{"formula": "NbSe2", "case": "isolated sheet", "xc": "DFT (PBE)", "lattice constant a [Å]": 3.473, "mean distance to the nearest neighbour [Å]": 2.615, "height between the outermost atoms [Å]": 3.357, "shortest distance from Se to its first shell of neighbours [Å]": 2.615, "longest distance from Se to its first shell of neighbours [Å]": 2.615}
{"formula": "monoclinic Hf2P3I3", "sg": "Pm", "case": "(001) biaxial strain, ε = -0.8%", "xc": "PBE+D3(BJ)", "longest distance from Hf to its first shell of neighbours [Å]": 2.554, "strain normal to the (001) plane [%]": 0.623}
{"formula": "monoclinic ordered NiSi0.25Ge0.75", "sg": "Pm", "case": "uniaxial strain ε = +1% along [100]", "xc": "SevenNet-0 (machine-learned potential)", "energy relative to the unstrained cell [meV/atom]": 0.205, "uniaxial stress, positive in tension [GPa]": 0.488}
{"formula": "orthorhombic B4N3As", "sg": "Imm2", "xc": "PET-OMAD-S (machine-learned potential)", "remark": "doubtful: it includes the strain energy of another functional's geometry", "formation energy [eV per atom]": -0.27}
{"formula": "monoclinic In3GaP2As2", "sg": "Cm", "xc": "DFT (PBE)", "volume [Å³ per atom]": 26.5}
{"formula": "L10 FePd", "case": "FM state", "expt.": "FePd (P4/mmm): ordered moment = 3.01 μB (for Fe, extrapolated from room temperature to 0 K, by neutron diffraction)", "xc": "vdW-DF-C09", "density of states within about 0.4 eV of the Fermi level [states/eV per atom]": 0.732, "spin polarisation near the Fermi level [%]": -60.03, "largest spin moment on one atom [μB]": 2.853}
{"formula": "rhombohedral Al2O3", "sg": "R3m", "expt.": "Al2O3 (R-3c): volume = 8.53 Å³/atom (diffraction)", "xc": "PET-MAD-S 1.6 (machine-learned potential)", "volume [Å³ per atom]": 9.1}
{"formula": "As2O3", "sg": "Pccn", "expt.": "As2O3 (phase not stated): formation enthalpy = -657 kJ/mol, or -1.36 eV/atom (298 K)", "xc": "SCAN", "remark": "doubtful: it includes the strain energy of another functional's geometry", "formation energy [eV per atom]": -1.28}
{"formula": "cubic TlPbI3", "sg": "Pm-3m", "xc": "SCAN", "hole mass (harmonic mean over directions) [m_e]": 0.128}
{"formula": "hexagonal TaSnS2", "sg": "P6_3/mmc", "xc": "DFT (PBE)", "remark": "without LO-TO splitting", "highest zone-center phonon [cm⁻¹]": 377}
{"formula": "CdCl2", "sg": "Pnnm", "expt.": "CdCl2 (R-3m): volume = 24.94 Å³/atom (diffraction)", "xc": "DFT (LDA)", "volume [Å³ per atom]": 23.0}
{"formula": "trigonal InAlNSb", "sg": "P3m1", "case": "+2% uniaxial deformation along [0001], cell otherwise fixed", "xc": "r2SCAN+SOC", "density of states within about 0.2 eV of the Fermi level [states/eV per atom]": 0.184, "energy relative to the unstrained cell [meV/atom]": 4.294, "uniaxial stress, positive in tension [GPa]": 2.956}
{"formula": "PbZnSSe", "sg": "Pmm2", "xc": "DFT (LDA)", "remark": "doubtful: it includes the strain energy of another functional's geometry", "formation energy [eV per atom]": -0.42}
{"formula": "tetragonal RbCuTiN2", "sg": "P-4m2", "case": "uniaxial strain ε = +1.5% along [100]", "xc": "DFT (PBEsol)", "volume [Å³ per atom]": 16.5}
{"formula": "GeBi2Sb2Te7", "sg": "P-3m1", "xc": "rev-vdW-DF2", "calculated band gap [eV]": 0.25}
{"formula": "Mn5Au4Si6", "sg": "Immm", "xc": "DFT (PBE)", "volume [Å³ per atom]": 14.7}
{"formula": "FePb2TaO6", "sg": "Fm-3m", "case": "+2% biaxial strain in the (111) plane", "xc": "DFT (PBEsol)", "mean in-plane stress, positive in tension [GPa]": 5.655}
{"formula": "hcp Pd", "xc": "DFT (r2SCAN)", "density of states within about 0.2 eV of the Fermi level [states/eV per atom]": 2.256}
{"formula": "tetragonal W2CuAl5", "sg": "P4/mmm", "xc": "PET-MAD-S 1.6 (machine-learned potential)", "volume [Å³ per atom]": 14.5}
{"formula": "monoclinic WAl", "sg": "C2/m", "case": "at the lattice parameters of TiAl", "xc": "DFT (PBEsol)", "mean distance to the nearest neighbour [Å]": 2.634, "mean distance from the W site to its 12 nearest neighbours [Å]": 2.827}
{"formula": "willemite-II Si3N4", "sg": "I-43d", "expt.": "Si3N4 (P63): formation enthalpy = -828 kJ/mol (powder, 298.15 K, fluorine combustion calorimetry)", "xc": "MACE-MPA-0 (machine-learned potential)", "formation energy [eV per atom]": -1.05}
{"formula": "monoclinic Li2SnMn3O8", "sg": "Cc", "xc": "PBE+U", "largest spin moment on one atom [μB]": 3.850}
{"formula": "orthorhombic WMoN", "sg": "Imma", "case": "under +1.5% shear between [100] and [001]", "xc": "WC", "density of states within about 0.2 eV of the Fermi level [states/eV per atom]": 0.501}
{"formula": "NaTl-type LiAl", "case": "(111) biaxial strain, ε = +2%", "xc": "DFT (PBEsol)", "remark": "without LO-TO splitting", "highest zone-center phonon [cm⁻¹]": 377}